Simulation summary

C2 Nb1 Ti1 [R3m] by MS2 -> calculated band gap 0.00 eV
Lu1 N2 Sc1 [Cmmm] by MS0 -> calculated band gap 0.22 eV
BeTe [F-43m] by DD-r2SCANH -> calculated band gap 2.99 eV; vs experiment: band gap 2.8 eV (zinc blende, 300 K, indirect, optical reflection)
Au2 Mg1 Si1 Te4 [I-4] by DFT (PBEsol) (remark: doubtful: the gap is so narrow that the bands may be crossed or inverted) -> calculated band gap 0.08 eV
Cd2 Cu1 [Fm-3m] by HISS -> calculated band gap 0.00 eV
Ba2 Pt2 Zn1 [R-3m], lattice parameters set to Ba2Rh2Zn values by r2SCAN+rVV10 -> calculated band gap 0.00 eV
C1 O1 Te1 [R3m] by HSE06+D3 -> calculated band gap 3.98 eV
Cl1 I1 Se1 [P1] by GW (G₀W₀@r2SCAN) -> calculated band gap 2.30 eV
Al3 As1 Ga1 P3 [Pm] by hybrid DFT (HSE06) -> calculated band gap 2.05 eV
Cu1 Ni1 P2 Sr2 [P-6m2] by hybrid DFT (HSE06) -> calculated band gap 0.00 eV
C2 Hf1 Ti1 [R-3m], lattice parameters set to TiVC2 values by hybrid DFT (HSE06) -> calculated band gap 0.00 eV
ferroelectric LN by r2SCAN0 -> calculated band gap 6.11 eV; vs experiment: band gap 4.0 eV (trigonal)
Sb1 Ta1 Ti1 [P4/nmm], lattice parameters set to HfTiSb values by hybrid DFT (HSE06) -> calculated band gap 0.00 eV
Hf1 S4 Sc2 [Cmmm] by rVV10 -> calculated band gap 0.00 eV
C1 Ge3 Si2 [P3m1], +0.8% equibiaxial strain in (11-20) by hybrid DFT (HSE06) -> calculated band gap 0.00 eV
Al1 Cu2 Mo1 [Cmmm] by hybrid DFT (HSE06) -> calculated band gap 0.00 eV
Bi1 F8 Na5 [C2/m] by hybrid DFT (HSE06) -> calculated band gap 6.33 eV
Cd1 Ni4 Yb1 [F-43m], -3% biaxial (111) strain at constant perpendicular cell length by hybrid DFT (HSE06) -> calculated band gap 0.00 eV
Ge1 O8 Si2 Sn1 [P2/m] by hybrid DFT (HSE06) -> calculated band gap 4.58 eV
MgScTiCSn [Pmmm], +2.25% uniaxial strain along [010] by r2SCAN+rVV10 -> calculated band gap 0.00 eV
cubic perovskite cesium magnesium trichloride by hybrid DFT (HSE06) -> calculated band gap 5.47 eV; vs experiment: CsMgCl3 (P63/mmc): band gap 8.5 eV
Bi1 Br1 Ca4 Te2 [I4/mmm] by LDA+SOC -> calculated band gap 0.75 eV
Al1 Ba2 Ge1 P1 [P2_1/m] by DFT (r2SCAN) (remark: doubtful: the gap is so narrow that the bands may be crossed or inverted) -> calculated band gap 0.04 eV
Al1 Fe2 Mn4 Pb1 [I4/mmm] by PBEsol+DMFT -> calculated band gap 0.00 eV